1. NaLa6OsI12 [R-3]: HSE V/N 43.8 A^3/atom [observed: volume 42.10 Å³/atom (diffraction)]
2. WAl2O6 [P-31m]: r²SCAN V/N 9.3 A^3/atom
3. Zn2TeS [I-42d]: r²SCAN V/N 23.7 A^3/atom
4. Mn7Sr7O20 [P2/m]: r²SCAN+U V/N 11.5 A^3/atom